cesium iron oxide (CsFeO2) (P212121), transition: Néel
functional: r²SCAN+U fit to orders, Monte Carlo
Néel temperature by the fit to orders: 849 K

AgFe2OF5 (Imm2)
functional: r²SCAN+U fit to orders, Monte Carlo
Néel temperature by the fit to orders: 440 K

rhombohedral perovskite lanthanum chromite, transition: Néel
functional: r²SCAN+U fit to orders, Monte Carlo
Néel temperature by the fit to orders: 185 K
observed: LaCrO3 (orthorhombic distorted perovskite, Pnma): Néel temperature 291 K

alpha-manganese dioxide, transition: Néel
functional: r²SCAN fit to orders, Monte Carlo
Néel temperature by the fit to orders: 95 K
observed: Néel temperature 24.5 K (α, bulk)

perovskite RbVF3
functional: r²SCAN+U+rVV10 fit to orders, Monte Carlo
Néel temperature by the fit to orders: 98 K
observed: Néel temperature 130 K (cubic perovskite)

Ba2Mn2CuAlP4 (Pccm), transition: Néel
functional: r²SCAN fit to orders, Monte Carlo
Néel temperature by the fit to orders: 244 K

lithium manganese arsenide (LiMnAs) (P4/nmm), transition: Néel
functional: r²SCAN+rVV10 fit to orders, Monte Carlo
Néel temperature by the fit to orders: 508 K
observed: Néel temperature 373.8 K (by neutron diffraction, on a powder)

rubidium ferrite (RbFeO2) (I-42d)
functional: r²SCAN+U fit to orders, Monte Carlo
Néel temperature by the fit to orders: 806 K

Ba3Tc2O7 (I4/mmm), transition: Néel
functional: r²SCAN fit to orders, Monte Carlo
Néel temperature by the fit to orders: 687 K

NiCO3 (R-3c), transition: Néel
functional: r²SCAN+U fit to orders, Monte Carlo
Néel temperature by the fit to orders: 17 K
observed: Néel temperature 30 K

Mn2O(CN2) (C2), transition: Néel
functional: r²SCAN fit to orders, Monte Carlo
Néel temperature by the fit to orders: 320 K

Li3NiMn2F12 (I41md), transition: Néel
functional: r²SCAN+U fit to orders, Monte Carlo
Néel temperature by the fit to orders: 30 K

sodium ferrite (NaFeO2) (Pna21), transition: Néel
functional: r²SCAN fit to orders, Monte Carlo
Néel temperature by the fit to orders: 1031 K
observed: Néel temperature 723 K (β, weak ferromagnetism sets in at same temperature)

rubidium tetrafluoroferrate(III) (RbFeF4) (P4/mmm)
functional: r²SCAN+U fit to orders, Monte Carlo
Néel temperature by the fit to orders: 227 K
observed: RbFeF4 (phase not stated): Néel temperature 133 K (single crystal, Mössbauer spectroscopy)

R-phase bismuth ferrite
functional: r²SCAN+U fit to orders, Monte Carlo
Néel temperature by the fit to orders: 546 K
observed: Néel temperature 370 °C (G-type)

BaNiOF2 (P4/mmm)
functional: r²SCAN+U fit to orders, Monte Carlo
Néel temperature by the fit to orders: 236 K